Simulation summary

Formula & Symmetry & System & Functional & Calculated electronic band gap [eV] & lab value \\
\hline
monoclinic Tl$_{3}$(OH)$_{2}$Cl & C2/m & start: r²SCAN & GW (G0W0@r2SCAN) & 2.5 & - \\
BaPtH4 & Immm & - & HSE06 & 2.9 & - \\
AgGaTe2 & I-42d & - & HSE06+D3 & 1.4 & band gap = 1.32 eV \\
rhombohedral HfSe$_{2}$ & R$\bar{3}$m & - & HSE06+D3 & 0.8 & HfSe2 (1T octahedral layered, P-3m1): band gap = 1.13 eV \\